{"formula": "Ta2O5", "sg": "Pmmn", "case": "+3% uniaxial strain along [010]", "xc": "vdW-DF-cx", "calculated minimum vertical band gap [eV]": 2.876, "experiment": "unstrained Ta2O5 (Amm2): band gap = 4.0 eV (powder, diffuse reflectance)"}
{"formula": "Cd₂Rb₂SSe₂", "sg": "C2/m", "xc": "RS-DDH", "calculated minimum vertical band gap [eV]": 2.806}
{"formula": "ZnMg₄O₅", "sg": "I4/m", "case": "(100) in-plane biaxial strain of +0.5%", "xc": "SCAN", "calculated minimum vertical band gap [eV]": 4.645}
{"formula": "AlGa₂In₂P₅", "sg": "I-4m2", "xc": "DFT (PBEsol)", "calculated minimum vertical band gap [eV]": 1.323}
{"formula": "Ba2AuP", "sg": "Fm-3m", "case": "-0.75% biaxial strain in the (111) plane", "xc": "rSCAN", "calculated minimum vertical band gap [eV]": 1.116}
{"formula": "La₂Br₄ICl", "sg": "Amm2", "case": "sheared by +2.4% between the [010] and [100] axes", "xc": "HSE06 hybrid DFT", "calculated minimum vertical band gap [eV]": 3.422}
{"formula": "SiGe", "sg": "Fmmm", "case": "-0.5% biaxial strain in the (001) plane", "xc": "r²SCANh", "calculated minimum vertical band gap [eV]": 0.806}
{"formula": "Cu₂O₃", "sg": "Fdd2", "xc": "PBE0", "remark": "doubtful", "calculated minimum vertical band gap [eV]": 2.188}
{"formula": "Sc2Ga3N5", "sg": "Imm2", "xc": "r2SCAN meta-GGA", "calculated minimum vertical band gap [eV]": 2.994}
{"formula": "Sc3TaO7", "sg": "C2221", "xc": "DD-PBE0", "calculated minimum vertical band gap [eV]": 5.574}
{"formula": "Zn₂Ag₄Si₂Se₃S₅", "sg": "P1", "case": "+3% [100] uniaxial strain", "xc": "r²SCAN0", "calculated minimum vertical band gap [eV]": 3.510}
{"formula": "RbPtO6I", "sg": "P312", "xc": "HSE06 hybrid DFT", "calculated minimum vertical band gap [eV]": 3.846}